DFT results

r²SCAN run on HfFeRhTl in F-43m finished: bulk modulus B_0 = 184 GPa
GFN1-xTB (tight binding) run on Ga2In2P3As in Cc finished: V/N = 24.2 Å3/atom
LAK run on Ti3Ir2PdGaAl2 in Amm2 finished: V/N = 15.6 Å3/atom
LDA run on Cu2ZnSiSe2Te2 in C2 finished: effective mass of electrons = 0.07 m_e
HSE06 run on HfMnAu6 in C2/m, +3.6% uniaxial strain along [010] finished: DOS near E_F (about ±0.2 eV) = 0.283 states/eV per atom, DOS spin polarization near E_F = 0.75 %, max. atomic spin moment m_s = 4.608 Bohr magnetons, E_strained − E_unstrained = 4.725 meV/atom, axial stress under uniaxial loading (tensile positive) = 2.490 GPa
r²SCAN run on Ru2B3 in P63/mmc, +1% biaxial strain in the (11-20) plane finished: V/N = 9.5 Å3/atom; vs experiment: unstrained Ru2B3 (P63/mmc): volume = 9.36 Å³/atom (diffraction)
PBEsol run on Ag2CuAu9 in C2/m (remark: without LO-TO splitting) finished: ω_max(Γ) = 166 1/cm
HSEsol run on YRu3AlAs in P-6m2 (remark: doubtful) finished: DOS near E_F (about ±0.2 eV) = 0.577 states/eV per atom
r²SCAN run on MgFePd6 in I4mm finished: ρ_calc = 10.05 g/cm3, average nearest-neighbor distance = 2.720 Å, length of lattice vector a = 3.922 Å, length of lattice vector c = 15.44 Å, Fe-site bond length averaged over the 12 nearest neighbours = 2.730 Å
SCAN run on SrB2O4 in Cccm finished: photon energy at which the absorption coefficient reaches 10 μm⁻¹ = 8.641 eV, reflectivity at 589 nm = 6.465 %, n at 589 nm = 1.682, imaginary part of the refractive index at 589 nm = 0.000, n at 193 nm = 1.835, imaginary part of the refractive index at 193 nm = 0.051; vs experiment: SrB2O4 (Pbcn): refractive index = 1.66 (powder, at 589 nm, greatest principal value, grain immersion)
MACE-MPA-0 (machine-learned potential) run on Nb2CSe2 in R-3m, started as C2/m (remark: doubtful: it includes the strain energy of another functional's geometry) finished: relative energy vs. the P-3m1 polymorph = 1.17 meV/atom
r²SCAN run on LaPtGe2 in Cmcm, +1.2% uniaxial strain along [010] finished: DOS near E_F (about ±0.2 eV) = 0.335 states/eV per atom, E_strained − E_unstrained = 1.092 meV/atom, axial stress under uniaxial loading (tensile positive) = 1.358 GPa
LDA run on K5AgO2Se in P4/mmm, +2% uniaxial strain along [001] finished: effective mass of electrons = 0.48 m_e
HSE06 run on Co5In2Ni in R3m, -2% biaxial strain in the (10-10) plane finished: DOS near E_F (about ±0.2 eV) = 0.237 states/eV per atom, DOS spin polarization near E_F = -12.96 %, max. atomic spin moment m_s = 2.340 Bohr magnetons
r2SCANh run on Cs2LiInCl6 in Fm-3m finished: V/N = 27.4 Å3/atom; vs experiment: Cs2LiInCl6 (R-3m): volume = 28.02 Å³/atom (diffraction)
HSE06+D3 run on ferrocene (C10H10Fe) in P21/c, at 1 GPa finished: length of lattice vector a = 5.589 Å, b lattice parameter = 7.923 Å, length of lattice vector c = 9.749 Å, ρ_calc = 1.734 g/cm3, average nearest-neighbor distance = 1.123 Å, shortest Fe nearest-neighbour distance = 2.037 Å
LDA run on Sc2ZrPd in P4/mmm, -0.5% biaxial strain in the (001) plane (remark: doubtful: the average over energy may be far from the value at the Fermi level itself, and can even change the other way) finished: DOS near E_F (about ±0.2 eV) = 1.165 states/eV per atom
SevenNet-l3i5 (machine-learned potential) run on RuNi4Al5 in P4/mmm finished: C44 = 60.48 GPa, Poisson's ratio (Voigt–Reuss–Hill average) = 0.367, v_L (polycrystal) = 5.993 km s⁻¹, speed of sound (shear waves, polycrystal) = 2.744 km s⁻¹, Debye temperature Θ_D from the average sound velocity = 397.1 K
HSE06 run on Tl4C2SeS5 in C2 (remark: doubtful: it includes the strain energy of another functional's geometry) finished: formation energy = -0.08 eV/atom
optB88-vdW run on FeIr2Zn in P4/mmm, +3% biaxial strain in the (001) plane, other dimensions held finished: net spin moment = 0.00 μB/atom
r2SCAN+D4 run on Xe in Fm-3m finished: V/N = 62.3 Å3/atom
r²SCAN run on Mo2Al3 in I4/mmm, at 4.5 GPa finished: V/N = 14.8 Å3/atom
PBEsol run on HfPd2O6 in P-31m finished: calculated band gap = 1.05 eV
r²SCAN run on MnIr2Sn4 in R-3m, on the lattice of MnIr2Al4 finished: DOS near E_F (about ±0.2 eV) = 0.234 states/eV per atom, polycrystalline shear modulus in the Voigt-Reuss-Hill approximation = 91.57 GPa, isotropic Young's modulus in the Voigt–Reuss–Hill (VRH) scheme = 255.0 GPa, C11 = 516.4 GPa, C12 = 327.8 GPa, C13 = 327.4 GPa
HSE06 run on Nb2CoAl4 in Cm, spins ferromagnetic finished: DOS near E_F (about ±0.4 eV) = 0.247 states/eV per atom, DOS spin polarization near E_F = -0.17 %, max. atomic spin moment m_s = 1.838 Bohr magnetons
AM05 run on B11 TiAu in P4/nmm, +3% biaxial strain in the (110) plane finished: V/N = 17.1 Å3/atom; vs experiment: unstrained TiAu (Pm-3m): volume = 17.23 Å³/atom (diffraction)
HSE06 run on Ga4PAsSb2 in I-42m finished: calculated minimum direct band gap = 1.032 eV
PBEsol run on Ta2IrNi8 in C2/m finished: bulk modulus B_0 = 248 GPa
r²SCAN run on In4Sn4Bi3Sb in P-43m, at 1 GPa finished: length of lattice vector a = 7.306 Å, ρ_calc = 7.165 g/cm3, average nearest-neighbor distance = 3.141 Å, shortest Bi nearest-neighbour distance = 3.188 Å, maximum distance from Bi to its first-shell neighbors = 3.188 Å, volumetric strain = -2.500 %
TASK run on V2MoO8 in Cmm2, +1.5% uniaxial strain along [100] finished: effective mass of electrons = 0.97 m_e
r²SCAN run on Ir5Pt3Ni2 in Cm, Cm order with 52% unlike pairs finished: length of lattice vector a = 21.89 Å, b lattice parameter = 2.718 Å, length of lattice vector c = 4.710 Å, ρ_calc = 19.77 g/cm3, average nearest-neighbor distance = 2.623 Å, lattice parameter β (conventional cell) = 93.97 deg
HSE06+D3 run on ZrS2I2 in P-1, +1% biaxial strain in the (001) plane finished: length of lattice vector a = 7.242 Å, b lattice parameter = 7.258 Å, length of lattice vector c = 8.023 Å, ρ_calc = 4.218 g/cm3, average nearest-neighbor distance = 2.515 Å, shortest Zr nearest-neighbour distance = 2.582 Å